In experiments on unstrained LiZnNbO4 (P4122), the volume is 11.07 Å³/atom (293 K, diffraction). At the PBEsol level, LiZnNbO4 [P4122] (-1% biaxial strain in the (100) plane) shows a volume of 10.8 Å³/atom.